Calculated properties

GGA-PBEsol predicts that monoclinic Y3PSbAs (space group C2/m, no. 12) has a mean atomic volume of 24.7 Å^3/atom.

r²SCAN predicts that orthorhombic NbTaTi2O8 (space group Immm, no. 71) has a mean atomic volume of 11.2 Å^3/atom.

r²SCAN gives monoclinic MoMnNb4 (space group P2/m, no. 10) a mean atomic volume of 16.4 Å^3/atom.

SevenNet-0 (machine-learned potential) gives Zr2FeSi2 (space group C2/m) a mean atomic volume of 16.2 Å^3/atom.

r²SCAN+D3(BJ) predicts that rhombohedral cadmium diiodide (space group R-3m, no. 166) has a mean atomic volume of 36.2 Å^3/atom. When it is measured, the volume is 35.47 Å³/atom (diffraction).

PET-OMat-S (machine-learned potential) gives tetragonal Ni2PtTi2 (space group P4/mbm, no. 127) a mean atomic volume of 13.7 Å^3/atom.

r²SCAN predicts that tetragonal PdZr2H2 (space group I4/mmm, no. 139) has a mean atomic volume of 12.9 Å^3/atom.

r²SCAN gives monoclinic Ru2Ag3LiO6 (space group C2/m, no. 12) a mean atomic volume of 12.2 Å^3/atom. Experimentally, it has a volume of 12.36 Å³/atom (298 K, diffraction).

r²SCAN gives hexagonal Sn3Ni2RhSc3 (space group P-62m, no. 189) a mean atomic volume of 18.1 Å^3/atom.

r²SCAN+rVV10 predicts that MnPd2O6 (space group P-31m) has a mean atomic volume of 11.0 Å^3/atom.

r²SCAN predicts that monoclinic Al4Ni2Co3Ru3 (space group P2/m, no. 10) (remark: doubtful) has a mean atomic volume of 12.1 Å^3/atom.

r²SCAN gives tetragonal ZrCo2Si2 (space group I4/mmm, no. 139) a mean atomic volume of 13.3 Å^3/atom.

GGA-PBEsol predicts that BNbO4 (space group F-43m) has a mean atomic volume of 18.3 Å^3/atom. As measured, BNbO4 (I41/amd) has a volume of 8.81 Å³/atom (diffraction).

PET-OMat-S (machine-learned potential) predicts that monoclinic Hg2Mg2STe3 (space group Cm, no. 8) has a mean atomic volume of 33.0 Å^3/atom.

GGA-PBEsol gives Rb2CuCl2Br2 (space group Cmce) a mean atomic volume of 29.4 Å^3/atom. In the lab, Rb2CuCl2Br2 (Cmce) shows a volume of 30.52 Å³/atom (diffraction).

GGA-PBEsol gives tetragonal Rh4Pt (space group I4/m, no. 87) a mean atomic volume of 13.8 Å^3/atom.

Stillinger-Weber (force field) predicts that monoclinic HgCdZn2TeSe3 (space group Cm, no. 8) has a mean atomic volume of 26.7 Å^3/atom.

SevenNet-l3i5 (machine-learned potential) predicts that Ag2GeS2Te (space group Imm2) has a mean atomic volume of 26.3 Å^3/atom.

rVV10 predicts that monoclinic Pt2STe3 (space group C2/m, no. 12) has a mean atomic volume of 26.7 Å^3/atom.

r²SCAN predicts that monoclinic Ba2Ge2As3P (space group C2, no. 5) has a mean atomic volume of 27.9 Å^3/atom.

GGA-PBEsol predicts that tetragonal SnCdK2S4 (space group I-4, no. 82) has a mean atomic volume of 28.2 Å^3/atom.

SevenNet-l3i5 (machine-learned potential) predicts that orthorhombic CoMoP (space group Pnma, no. 62) has a mean atomic volume of 12.2 Å^3/atom.

DFT-LDA predicts that monoclinic Sn2GeSi3N8 (space group Cc, no. 9) has a mean atomic volume of 12.3 Å^3/atom.

HSE06+D3 gives monoclinic SnMgAt4 (space group C2/m, no. 12) a mean atomic volume of 41.5 Å^3/atom.

GGA-PBEsol predicts that monoclinic Zn2Au5 (space group C2/c, no. 15) has a mean atomic volume of 16.1 Å^3/atom.

MEAM (force field) predicts that Mn3Fe6Co2Ni4 (space group P-1) has a mean atomic volume of 11.6 Å^3/atom.

GGA-PBEsol predicts that monoclinic Pt2RhCo5V4 (space group Cm, no. 8) (remark: doubtful: it relaxed to a cell whose proportions differ from the given one's by over 8%) has a mean atomic volume of 12.0 Å^3/atom.

r²SCAN predicts that ScFeSi (space group I4/mmm) has a mean atomic volume of 15.5 Å^3/atom.

PET-OMat-S (machine-learned potential) predicts that Mo2CoNiSi2 (space group R3m) has a mean atomic volume of 14.4 Å^3/atom.

GGA-PBEsol predicts that V3PtRh4 (space group Amm2) has a mean atomic volume of 13.4 Å^3/atom.

GGA-PBEsol gives Pb3Hg3SeTe4S (space group Cm) a mean atomic volume of 33.0 Å^3/atom.

GGA-PBEsol predicts that Hg2SnGeAs4 (space group I-4) has a mean atomic volume of 26.7 Å^3/atom.